First-principles data

Within BEEF-vdW, Na3As-type potassium arsenide in P6₃/mmc, No. 194 is found to have a cell volume per atom of 40 Å³/atom. As measured, it has a volume of 36.99 Å³/atom (diffraction).
Within GGA-PBEsol, ordered In₀.₅Ga₀.₅P in P3m1, No. 156 is found to have a cell volume per atom of 23 Å³/atom.
Within HISS, VCrPt4 in Pmmm (remark: doubtful) is found to have a cell volume per atom of 15 Å³/atom.
TaVN₂ in P6̄, No. 174 was studied in r²SCAN, where its cell volume per atom equals 10 Å³/atom.